L12 CuAu₃ / EAM (force field) / cell volume per atom 15.3 Å^3/atom [measured: volume = 17.07 Å³/atom (diffraction)]
Li2Al2Se3Te (space group C2) / DFT (r2SCAN) / cell volume per atom 24.8 Å^3/atom
LaSc₂Si₆ (space group P6/mmm) / OFR2 / cell volume per atom 18.3 Å^3/atom
delafossite CoPdO₂, +1.5% uniaxial strain along [1-100] / DFT (r2SCAN) / cell volume per atom 10.3 Å^3/atom